Calculated properties

compound	space group	system	functional	remark	result	measured
Pb4 S2 Se1 Te1	C2/m, no. 12	-	PET-OMat-S (machine-learned potential)	-	lowest zone-center optical phonon frequency (negative if imaginary) 12.19 cm-1	-
Hf2 Ir1 Si2	Immm, no. 71	-	r2SCAN+rVV10	-	calculated E_gap 0.00 eV	-
Cu1 Mg1 Ni1 Zn1	F-43m, no. 216	pressurized to 10 GPa	GGA-PBEsol	-	V/N 12.0 A^3/atom	-
Rh7 Ti1	Fm-3m, no. 225	(001) biaxial strain, ε = +3%	GGA-PBEsol	-	V/N 14.0 A^3/atom	-
Fr1 H2 Pt1	Cmcm, no. 63	-	r2SCAN meta-GGA	-	V/N 23.3 A^3/atom	-
Au1 Ba2 N1	R-3m, no. 166	-	MACE-MPA-0 (machine-learned potential)	-	lowest zone-center optical phonon frequency (negative if imaginary) 53.54 cm-1	-
NiAs-type NbS	-	ε_[1-100] = +1%, uniaxial	r2SCAN meta-GGA	without LO-TO splitting	highest-frequency Γ mode without LO–TO splitting 377 cm-1	-
Cu1 Hf1 Zr4	P4/mmm, no. 123	-	GGA-PBEsol	doubtful	Drude plasma frequency for light polarized along c 3.192 eV	-
Cs2 I2 O1 S5	Cm, no. 8	-	DFT-LDA	doubtful: it includes the strain energy of another functional's geometry	excess enthalpy over a mechanical mixture of R3m CsIO3 and R3m CsIS3 37.31 meV/atom	-
L10 MnAl	-	-	SevenNet-l3i5 (machine-learned potential)	-	lowest zone-center optical phonon frequency (negative if imaginary) 269.9 cm-1	-
Ca1 Cd1 Ni2	R-3m, no. 166	-	HSE06 hybrid DFT	without LO-TO splitting	highest-frequency Γ mode without LO–TO splitting 227 cm-1	-
C2 Mo1 N4 Nb4 W1	Cm, no. 8	-	r2SCAN+SOC	-	ΔH_f -0.78 eV atom⁻¹	-
As1 Ga5 P4	Imm2, no. 44	-	PBEsol+D3(BJ)	doubtful	effective mass of electrons 0.34 m_e	-
As2 In5 N1 P2	R3m, no. 160	-	r2SCAN meta-GGA	-	ΔH_f -0.19 eV atom⁻¹	-
S1 Se4 Zn5	R3m, no. 160	(11-20) biaxial strain, ε = -2.4%	GGA-PBEsol	-	elastic strain energy 9.905 meV/atom; mean in-plane stress (negative in compression) -3.072 GPa	-
Ca2Nb2O7	C2/m	-	PET-OMAD-S (machine-learned potential)	-	G_H 30.13 GPa; Hill-averaged Young's modulus 81.39 GPa; Voigt-Reuss-Hill Poisson ratio ν_VRH 0.351; longitudinal sound velocity v_l (polycrystalline) 6.031 km s⁻¹; polycrystalline transverse sound velocity 2.893 km s⁻¹; Debye temperature from elastic wave velocities 385.5 K	-
Pb1 S1 Se1 Sn1	R3m, no. 160	(0001) biaxial strain, ε = +1.6%	PBE0-1/3	doubtful: the cells may differ in a second way, such as a distortion that only some of them made, so their differences needn't come from the stated change	calculated minimum direct band gap 1.372 eV	-
MgHg2ZnTeS3	Cm	-	HSE06 hybrid DFT	-	calculated E_gap 1.43 eV	-
Cs1 Se4 Tl1 Y2	P-6m2, no. 187	-	GGA-PBEsol	-	elastic tensor component C13 26.57 GPa; elastic tensor component C33 78.06 GPa; elastic tensor component C44 24.59 GPa; Voigt-Reuss-Hill Poisson ratio ν_VRH 0.263; longitudinal sound velocity v_l (polycrystalline) 3.519 km s⁻¹; polycrystalline transverse sound velocity 1.995 km s⁻¹	-
Ba2 F1 O3 Sc1	P4/nmm, no. 129	-	GGA-PBEsol	without LO-TO splitting	highest-frequency Γ mode without LO–TO splitting 588 cm-1	-
Rb3TlCl4	I4/mmm	+1.5% biaxial strain in the (100) plane	DD-RSH-CAM	-	calculated E_gap 6.61 eV	-
K2NaNbO4	I-4	-	GGA-PBEsol	-	bulk modulus 32 GPa	-
CuAl5	P-3m1	-	GGA-PBEsol	without LO-TO splitting	highest-frequency Γ mode without LO–TO splitting 320 cm-1	-
Cd1 Mg2 O4 Zn1	R3m, no. 160	-	r2SCAN+D3(BJ)	doubtful: it includes the strain energy of another functional's geometry	ΔH_f -2.19 eV atom⁻¹	-
ScGaN2	Pmc21	on the lattice of ScAlN2	SCAN+rVV10	doubtful: it relaxed to a cell whose proportions differ from the given one's by over 8%	calculated E_gap 2.75 eV	-
CaF2	Fm-3m	-0.75% uniaxial strain along [110]	DFT-LDA	-	calculated E_gap 6.97 eV	unstrained CaF2 (Fm-3m): band gap 12.0 eV (approximate value)
Ba2 K1 O5 Ta1	Immm, no. 71	-	r2SCAN meta-GGA	-	ΔH_f -2.91 eV atom⁻¹	-
In1 Pd2	Fd-3m, no. 227	-	MACE-MPA-0 (machine-learned potential)	-	ΔH_f -0.23 eV atom⁻¹	In1 Pd2 (Pnma): formation enthalpy -181.2 kJ/mol, or -0.6261 eV/atom (powder, 320 K, liquid-tin solution calorimetry)
Ba3 S6 Ti2	I4/mmm, no. 139	(001) biaxial strain, ε = +1%	r2SCAN meta-GGA	-	net magnetic moment μ 0.15 μB/atom	-
Ge1 O4 Si1	P1, no. 1	-	DFT-LDA	doubtful: it includes the strain energy of another functional's geometry	excess enthalpy over a mechanical mixture of C2/c SiO2 and C2/c GeO2 15.28 meV/atom	-
Ga4 Hf1 W1	F-43m, no. 216	-	DFT-LDA	-	V/N 15.0 A^3/atom	-
Mo1 Ru1	P2_1/m, no. 11	-	HSE12s+SOC	-	calculated E_gap 0.00 eV	Mo0.5Ru0.5 (alloy): band gap 0 eV (a metal, no gap)